Simulation summary

[r2SCAN+SOC] YPSe3S (space group P-1), p-type carriers: Seebeck coefficient at 300 K (doping 1e+18 per cm³) = 609 μV/K, Seebeck coefficient at 300 K (doping 1e+19 per cm³) = 411 μV/K, Seebeck coefficient at 300 K (doping 1e+20 per cm³) = 220 μV/K, Seebeck coefficient at 300 K (doping 1e+21 per cm³) = 74 μV/K
[DFT-r2SCAN] La2Zr2O7 (space group Fd-3m): highest mode slope = 4.9 cm-1/GPa, highest mode Gruneisen parameter = 1.12, least Gruneisen parameter of modes from 50 cm-1 = 0.5, bulk modulus = 170 GPa [measured: bulk modulus = 168 GPa (powder, synchrotron XRD in a diamond anvil cell)]
[DFT-HSE06] CoSi3P3 (space group P21): electronic permittivity = 14.8, refractive index = 3.84, birefringence = 0.081, reflectance below the gap = 0.345, electronic polarisability = 21.1 Å³ per formula unit
[DFT-r2SCAN] Al3O3N (space group Pnma), at 300 K: frequency below which heat is carried (50%) = 134 cm-1, frequency below which heat is carried (90%) = 310 cm-1
[r2SCAN+SOC] BaGe2S5 (space group Fd-3m), electrons: Seebeck coefficient at 300 K (doping 1e+18 per cm³) = -615 μV/K, Seebeck coefficient at 300 K (doping 1e+19 per cm³) = -417 μV/K, Seebeck coefficient at 300 K (doping 1e+20 per cm³) = -220 μV/K, Seebeck coefficient at 300 K (doping 1e+21 per cm³) = -49 μV/K
[DFT-r2SCAN] Cu3SbSe4 (space group I-42m): plasma energy = 1.8 eV, root mean square Fermi speed = 0.34 ×10⁶ m/s, states of both spins at Fermi level = 0.24 per eV per atom, electron phonon coupling lambda = 0.21, transport electron phonon coupling = 0.22, phonon energy below which half of the transport coupling lies = 9.7 meV
[HSE06+SOC] SnHgCuAgS4 (space group I-4), p-type carriers: Seebeck coefficient at 900 K (doping 1e+18 per cm³) = 174 μV/K, Seebeck coefficient at 900 K (doping 1e+19 per cm³) = 522 μV/K, Seebeck coefficient at 900 K (doping 1e+20 per cm³) = 338 μV/K, Seebeck coefficient at 900 K (doping 1e+21 per cm³) = 154 μV/K
[r2SCAN+rVV10] Ba2Zn2Sb2O (space group P63/mmc): vibrational free energy (50 K) = 26 meV/atom, vibrational free energy (100 K) = 21 meV/atom, vibrational free energy (200 K) = -3 meV/atom, vibrational free energy (298 K) = -38 meV/atom, vibrational free energy (600 K) = -187 meV/atom, vibrational free energy (1000 K) = -445 meV/atom
[r2SCAN+U] NiZnO2 (space group R-3m): rms displacement at 298 K (Zn, c) = 0.072 Å, rms displacement at 298 K (Zn, perpendicular to c) = 0.071 Å, rms displacement at 298 K (Ni, c) = 0.063 Å, rms displacement at 298 K (Ni, perpendicular to c) = 0.063 Å, rms displacement at 298 K (O, c) = 0.073 Å, rms displacement at 298 K (O, perpendicular to c) = 0.073 Å
[DFT-r2SCAN] CuCa2O2F2 (space group I4/mmm): rms displacement at 298 K (F, c) = 0.103 Å, rms displacement at 298 K (F, perpendicular to c) = 0.092 Å
[DFT-r2SCAN] Bi3Se5O14F (space group P21): electronic permittivity = 3.89, ionic permittivity = 11.3, refractive index = 1.97, birefringence = 0.061, reflectance below the gap = 0.107, electronic polarisability = 44.0 Å³ per formula unit
[r2SCAN+rVV10] LaRbSeS (space group R3m): rms displacement at 298 K (Rb, c) = 0.117 Å, rms displacement at 298 K (Rb, perpendicular to c) = 0.138 Å, rms displacement at 298 K (La, c) = 0.107 Å, rms displacement at 298 K (La, perpendicular to c) = 0.087 Å, rms displacement at 298 K (Se, c) = 0.105 Å, rms displacement at 298 K (Se, perpendicular to c) = 0.103 Å
[DFT-r2SCAN] farringtonite magnesium phosphate: mean linear thermal expansion at 300 K = 7.7 ppm/K, mean linear thermal expansion from 300 to 1000 K = 9.5 ppm/K, fully quasi harmonic thermal expansion at 300 K = 7.9 ppm/K, mean Gruneisen parameter at 300 K = 0.79, thermal pressure at 300 K = 1.7 MPa/K, zero point swelling = 0.96 % of volume [measured: linear thermal expansion coefficient = 7.97 10⁻⁶/K (farringtonite, Mg3(PO4)2-I, 293 K, high-temperature powder XRD)]
[r2SCAN+SOC] Cu4SrAs2 (space group R-3m), p-type carriers (remark: The undoped crystal's own electrons and holes change the coefficient by 10 μV/K or more up to 10²¹ per cm³ at 300 K, up to 10²¹ at 600 K and up to 10²¹ at 900 K, and the second set's often at heavier doping and lower temperature too. Those values, of which some even have their sign reversed, hang on the overlap, and on giving electrons and holes the same relaxation time. r2SCAN can close a real gap. HSE06 gives these bands no gap): Seebeck coefficient at 300 K (doping 1e+18 per cm³) = -13 μV/K, Seebeck coefficient at 300 K (doping 1e+19 per cm³) = -13 μV/K, Seebeck coefficient at 300 K (doping 1e+20 per cm³) = -14 μV/K, Seebeck coefficient at 300 K (doping 1e+21 per cm³) = -10 μV/K
[r2SCAN+U] FeZnMg30O32 (space group P4/mmm), temp. 300 K: cubic forces at classical thermal displacements percent of harmonic = 12, four phonon percent of heat carrying phonons scattering = 4
[DFT-r2SCAN] PdHf2Sb3 (space group P-4m2): resistivity at 300 K = 42.0 μΩ cm